- Mg3CdS4 [P-43m], Au on Mg's site: r²SCAN, against HSE06's band edges donor ionization energy 2.98 eV, acceptor ionisation energy (E$_A$ − E$_V$) 1.77 eV, deepest defect transition level, from the nearer of the VBM and CBM 1.77 eV, defect emission peak energy 1.66 eV, defect capture barrier E$_b$ (classical) 1.98 eV
- monoclinic GdKRb$_2$I$_6$ [C2]: r²SCAN+U, at the ground state's structure estimated depth of the Ce³⁺ 5d level below the conduction band edge 0.73 eV
- tetragonal FeZr$_{16}$Si$_7$ [I422]: r²SCAN elastic shear modulus 79 GPa, Young's modulus 195 GPa
- Sr3Si2As4 [C2/c]: r²SCAN average volume per atom 27.1 Å^3/atom; vs lab value: volume = 26.78 Å³/atom (diffraction)
- monoclinic Ba$_8$ZrW$_{16}$O$_{72}$Te$_7$ [Cm]: r²SCAN net magnetization 0.00 Bohr magnetons per atom
- orthorhombic Ti$_2$Eu$_3$O$_5$ [Immm]: r²SCAN average volume per atom 14.2 Å^3/atom
- orthorhombic MoBi$_2$O$_6$ [Pca2$_1$], antimony on the molybdenum site (Sb$_{\mathrm{Mo}}$): r²SCAN, against HSE06's band edges acceptor ionisation energy (E$_A$ − E$_V$) 0.60 eV, deepest defect transition level, from the nearer of the VBM and CBM 0.60 eV
- chalcopyrite zinc tin phosphide [I$\bar{4}$2d]: r²SCAN elastic shear modulus 44 GPa, Young's modulus 109 GPa
- Ni4PdPt3 [P4mm], (001) surface: RPBE ΔE_H (RPBE) -0.33 eV
- anti-CdI2-type Ti2O [P-3m1], (0001) surface: PBEsol surface formation energy 1.86 J/m^2
- monoclinic La$_5$O$_2$NS$_4$ [C2/m]: HSE06 theoretical E$_g$^dir 2.78 eV, bandgap calculated with spin–orbit coupling (SOC) 2.29 eV, volumetric mass density 5.46 g/cm^3, E$_{compound}$ − E$_{competing}$ phases 5 meV atom⁻¹
- calcite-type vanadium borate [R$\bar{3}$c]: r²SCAN+U+rVV10 incompressibility 210 GPa
- monoclinic ScMnBi$_2$O$_6$ [C2/c]: r²SCAN net magnetization 0.00 Bohr magnetons per atom
- orthorhombic ZnHgAsBr [Pmma]: r²SCAN E$_f$ -0.48 eV per atom
- tetragonal AlPtZr$_4$(321) slab [I422]: r²SCAN surface formation energy 1.85 J/m^2
- tetragonal ZnCuAgSiTe$_4$ [I$\bar{4}$], neutral vacancy on the copper sublattice (V$_{\mathrm{Cu}}$), Cu-rich regime: r²SCAN formation energy 0.07 eV
- orthorhombic Al$_6$CuRu$_5$ [Immm]: r²SCAN elastic shear modulus 115 GPa, Young's modulus 290 GPa
- monoclinic Nb$_2$CuTe$_4$(10$\bar{2}$) slab [Pm]: r²SCAN+rVV10 surface formation energy 0.54 J/m^2
- pyrite-type zinc diselenide [Pa$\bar{3}$]: r²SCANh net magnetization 0.00 Bohr magnetons per atom
- EuPd3B [Pm-3m]: PBEsol volumetric mass density 10.10 g/cm^3, E$_{compound}$ − E$_{competing}$ phases 128 meV atom⁻¹, density of states at the Fermi level 1.27 per eV per atom
- trigonal MgSb$_4$Te$_7$ [P$\bar{3}$m1]: r²SCAN net magnetization 0.00 Bohr magnetons per atom
- orthorhombic Sn$_7$CoLa$_3$(001) slab [Amm2]: r²SCAN (remark: on the La side of (001), with the saddle 0.14 eV below the gas) ΔE‡_diss from H$_2$O(g) (r²SCAN) 0.00 eV
- tetragonal HgPr$_2$Si$_2$(201) slab [P4/mbm]: r²SCAN workfunction 3.54 eV
- TaAl [Cmmm], (110) surface: r²SCAN surface formation energy 2.46 J/m^2
- LiSbTeO6 [P-31c]: r²SCAN elastic shear modulus 34 GPa, Young's modulus 87 GPa
- pyrochlore Mn$_2$Y$_2$O$_7$: r²SCAN net magnetization 0.55 Bohr magnetons per atom; vs lab value: saturation moment per atom = 0.4818 μB (powder, 5 K, magnetization versus field)
- orthorhombic SnAu$_2$BaS$_4$ [C222$_1$]: HSE06 theoretical E$_g$^dir 1.82 eV, bandgap calculated with spin–orbit coupling (SOC) 1.40 eV
- monoclinic Ni$_2$La$_2$O$_5$ [C2/c]: r²SCAN+U E$_f$ -2.55 eV per atom
- cubic In$_2$AgNa$_3$ [Fd$\bar{3}$m]: r²SCAN theoretical E$_{gap}$ 0.00 eV
- MgCd4O5 [P3m1]: r²SCAN+rVV10 E$_f$ -1.51 eV per atom
- rhombohedral NaLaTi$_2$O$_6$ (sodium lanthanum titanate) [R3]: r²SCAN (remark: no self-trapped carrier was found) energy gain on self-trapping of an excess electron 0.00 eV, E$_{ST}$ (electron localised on a metal or metalloid) 0.00 eV
- stillwellite-type strontium borophosphate: r²SCAN net magnetization 0.00 Bohr magnetons per atom